- CdBr2, 2D sheet: TPSS calculated minimum direct band gap 3.340 eV
- β-BiI (C2/m): PET-OMAD-S+D3(BJ) (machine-learned potential) volume per atom 36 Å^3/atom [experiment: volume = 39.78 Å³/atom (diffraction)]
- Ba2BiNbO6 (P4/mmm), at 4.5 GPa: WC volume per atom 15 Å^3/atom
- Heusler LiAg2Sn: PET-MAD-S 1.6 (machine-learned potential) volume per atom 18 Å^3/atom [experiment: volume = 17.90 Å³/atom (293 K, diffraction)]
- BC8 Si, -2% biaxial strain in the (001) plane: DFT (LDA) E_strained − E_unstrained 9.042 meV per atom, half-trace of the in-plane stress tensor (compression negative) -4.232 GPa
- HfAu2 (I4/mmm, tetragonal), at 4 GPa: DFT-PBEsol minimum optical phonon frequency ω_min at the Γ point (imaginary modes negative) 105.7 cm-1
- CrVO3 (R32, rhombohedral), -1% biaxial strain in the (0001) plane: DFT-PBE magnetic moment 0.0 μ_B/atom
- Sn7ZnO8 (Pmm2, orthorhombic), -1.5% biaxial strain in the (001) plane: PBE+D3(BJ) electron effective mass m* 0.37 m₀